{"formula": "TaNbV2O10 (tantalum niobium vanadium oxide)", "sg": "Amm2, no. 38", "case": "+2% biaxial strain parallel to (001)", "xc": "PW91", "volume [Å³/atom]": 16}
{"formula": "Pd2Pt2GeSi3", "sg": "Pm, no. 6", "case": "-1.6% biaxial strain parallel to (001)", "xc": "PBEsol", "volume [Å³/atom]": 15}
{"formula": "In4PAs2Sb", "sg": "Amm2", "xc": "GFN1-xTB (tight binding)", "volume [Å³/atom]": 29}
{"formula": "cesium sodium yttrium fluoride", "sg": "Fm-3m, no. 225", "xc": "SevenNet-0 (machine-learned potential)", "volume [Å³/atom]": 19}
{"formula": "HfTaCSi", "sg": "P4/mmm", "xc": "PBE", "volume [Å³/atom]": 15}
{"formula": "MgCd2ZnTe4 (magnesium cadmium zinc telluride)", "sg": "Cm, no. 8", "xc": "PBEsol", "volume [Å³/atom]": 32}
{"formula": "Mn3AgN (manganese silver nitride)", "sg": "P-4m2, no. 115", "case": "+2% biaxial strain parallel to (001)", "observed": "unstrained Mn3AgN (Pm-3m): volume = 12.99 Å³/atom (diffraction)", "xc": "PET-OMat-S (machine-learned potential)", "remark": "doubtful", "volume [Å³/atom]": 13}
{"formula": "In2AlPSb2", "sg": "C2/m", "case": "at 2 GPa", "xc": "PBE", "volume [Å³/atom]": 25}
{"formula": "Ir3Co7 intermetallic", "sg": "P3m1, no. 156", "case": "-0.5% biaxial strain parallel to (0001)", "xc": "PET-OMat-S (machine-learned potential)", "volume [Å³/atom]": 12}
{"formula": "GeYSb3Te7", "sg": "P3m1, no. 156", "xc": "rev-vdW-DF2", "volume [Å³/atom]": 32}
{"formula": "Ca2CdGe", "sg": "Fmmm", "case": "+2% uniaxial strain along [001]", "xc": "revPBE", "volume [Å³/atom]": 27}
{"formula": "YSc5In2N8", "sg": "R3m", "xc": "SevenNet-l3i5+D3(BJ) (machine-learned potential)", "volume [Å³/atom]": 12}
{"formula": "Li4BaSe2I2", "sg": "P4/mmm", "xc": "PBEsol", "volume [Å³/atom]": 29}
{"formula": "In2GaAlO6", "sg": "P-6m2", "xc": "PBEsol", "volume [Å³/atom]": 11}
{"formula": "Pt5InP (platinum indium phosphide)", "sg": "P4/mmm, no. 123", "case": "-1.5% biaxial strain parallel to (001)", "xc": "MACE-MPA-0 (machine-learned potential)", "volume [Å³/atom]": 16}
{"formula": "B2 lead selenide", "observed": "PbSe (Fm-3m): volume = 28.45 Å³/atom (120 K, diffraction)", "xc": "GFN1-xTB (tight binding)", "volume [Å³/atom]": 23}
{"formula": "ordered AlP0.5As0.5", "sg": "R-3m, no. 166", "case": "+1% biaxial strain parallel to (0001)", "xc": "MACE-MPA-0 (machine-learned potential)", "volume [Å³/atom]": 17}
{"formula": "Au4InBi intermetallic", "sg": "R3, no. 146", "case": "[0001] axis strained uniaxially by -1.5%", "xc": "LDA", "volume [Å³/atom]": 20}
{"formula": "CoNi2Cu2 intermetallic", "sg": "R-3m, no. 166", "case": "-0.5% biaxial strain parallel to (0001)", "xc": "PET-OMat-S (machine-learned potential)", "volume [Å³/atom]": 11}
{"formula": "AgInP2O6", "sg": "C2, no. 5", "xc": "MACE-MPA-0+D3(BJ) (machine-learned potential)", "volume [Å³/atom]": 14}
{"formula": "ordered Hf0.5Zr0.5S2", "sg": "P-3m1, no. 164", "case": "+1.5% biaxial strain parallel to (0001)", "xc": "LDA", "volume [Å³/atom]": 21}
{"formula": "IrRh2Co9", "sg": "P-62m", "xc": "PBE", "volume [Å³/atom]": 12}
{"formula": "ordered In0.8Ga0.2Sb", "sg": "R3m, no. 160", "xc": "PET-MAD-S 1.6 (machine-learned potential)", "volume [Å³/atom]": 34}
{"formula": "KCo2Hg9 intermetallic", "sg": "P6/mmm, no. 191", "case": "[1-100] axis strained uniaxially by +2%", "xc": "PBE", "volume [Å³/atom]": 25}
{"formula": "GeTe", "sg": "P63/mmc", "observed": "GeTe (Fm-3m): volume = 27.16 Å³/atom (diffraction)", "xc": "WC", "volume [Å³/atom]": 27}
{"formula": "ordered Sc0.75In0.25N", "sg": "Cmmm, no. 65", "xc": "PET-OMat-S+D3(BJ) (machine-learned potential)", "volume [Å³/atom]": 12}
{"formula": "Hg4PbSiP4", "sg": "Amm2", "case": "at 2 GPa", "xc": "PBEsol", "volume [Å³/atom]": 21}
{"formula": "nitinol", "sg": "P4/nmm, no. 129", "observed": "TiNi (P21/m): volume = 13.69 Å³/atom (diffraction)", "xc": "PET-OMAD-S (machine-learned potential)", "volume [Å³/atom]": 13}
{"formula": "ordered Cd0.5Hg0.5S", "sg": "Pmm2, no. 25", "xc": "Stillinger-Weber (force field)", "volume [Å³/atom]": 25}
{"formula": "CsMn2P2", "sg": "I4/mmm", "observed": "volume = 23.87 Å³/atom (diffraction)", "xc": "PBEsol", "volume [Å³/atom]": 20}
{"formula": "Nd2TiAlO6", "sg": "P4/mmm", "xc": "PBE", "remark": "not the ground state", "volume [Å³/atom]": 11}
{"formula": "TiHfLaKO6", "sg": "F-43m, no. 216", "xc": "PBE", "volume [Å³/atom]": 13}